| Crystal | Space group | System | observed | Method | Remark | Result |
|---|---|---|---|---|---|---|
| TaScMg2O6 | P4/mmm, #123 | - | - | r2SCAN | doubtful | direction-averaged hole mass m_h (harmonic mean) 1.731 m_0 |
| rock-salt titanium carbide | Fm-3m, #225 | - | volume = 10.13 Å³/atom (diffraction) | PBEsol | - | volume 10 Å³/atom |
| germanium disulfide | Ibam, #72 | at the lattice parameters of SiS2 | - | PET-OMAD-S+D3(BJ) (machine-learned potential) | - | frequency of the lowest Γ-point optical mode (negative values denote imaginary frequencies) 84.35 cm^-1 |
| AlIn3P3Sb | Pmm2, #25 | - | - | BLYP | - | volume 29 Å³/atom |
| zinc-blende aluminum phosphide | F-43m, #216 | (110) biaxial strain, ε = +2.4% | - | PBE | - | strain energy 12.55 meV atom⁻¹; average in-plane stress (σ_xx + σ_yy)/2 (tensile > 0) 3.958 GPa |
| HfZrTi2O8 | C2/m | -2.25% uniaxial strain along [001] | - | PBE | - | strain energy 2.723 meV atom⁻¹; uniaxial tensile stress (negative in compression) -3.128 GPa |
| GaIn3S4 | - | nanosheet, under an in-plane biaxial strain of +0.5% | - | PBE | doubtful | E_vac − E_VBM 6.4 eV |
| Al3AsSb2 | Imm2, #44 | - | - | HSEsol | - | calculated bandgap energy 1.7 eV |
| NbMoN2 | P-3m1 | - | - | PBEsol | - | mean density of states in a window of roughly ±0.2 eV centred on E_F 0.387 states/eV per atom; Fermi velocity averaged over the Fermi surface 6.086 10⁵ m/s |
| spinel Y2CdS4 | Fd-3m | +3% biaxial strain in the (001) plane, other dimensions held | - | GLLB-SC | - | direction-averaged hole mass m_h (harmonic mean) 0.826 m_0 |
| Zn3MgO4 | Cm, #8 | (100) biaxial strain, ε = -1.5% | - | PBE | - | direction-averaged hole mass m_h (harmonic mean) 0.705 m_0; strain energy 3.643 meV atom⁻¹; average in-plane stress (σ_xx + σ_yy)/2 (tensile > 0) -3.209 GPa |
| FeCo3 | Cmmm | - | - | PBEsol | - | net magnetization 1.8 Bohr magnetons per atom |